According to DFT (PBEsol), CoV2O6 (C2/m) has a largest spin moment on one atom of 2.362 μB. Experiment gives CoV2O6 (C2/m) an ordered moment of 4.77 μB (for Co, including a large orbital part, at 4 K, by neutron diffraction, on a powder).